Task: estimate the r2SCAN+D3(BJ)-ATM+SOC result for the Ag₉Cu (110) surface (P4/m, no. 83) (4.5 Å slab) (remark: doubtful: the k-mesh, or the interpolation on it, may be too coarse).
Answer: density of electronic states g(E) within roughly 0.2 eV on either side of the Fermi level 0.232 states/eV per atom

Task: estimate the MACE-MPA-0 (machine-learned potential) result for Zn on the In site (11-fold site) in In₃Pt₂ (P3̄m1, no. 164) (substituted fraction x = 1/18).
Answer: substitution energy E_sub 0.2 eV

Q: What does r2SCAN give for GeN₃Sr₃ (R3̄, no. 148)?
A: The unit-cell edge length a is 9.676 Å and the cell parameter along the c axis is 9.800 Å.
Measurements on it find a = 9.665 Å (single crystal, single-crystal X-ray diffraction).

Q: What does r2SCAN+SOC give for Pt on the Ag site in AgAl₂Sc₂ (P4/mbm, no. 127) (substituted fraction x = 1/6) (remark: doubtful: it includes the strain energy of another functional's geometry)?
A: The substitution energy E_sub is -2.1 eV.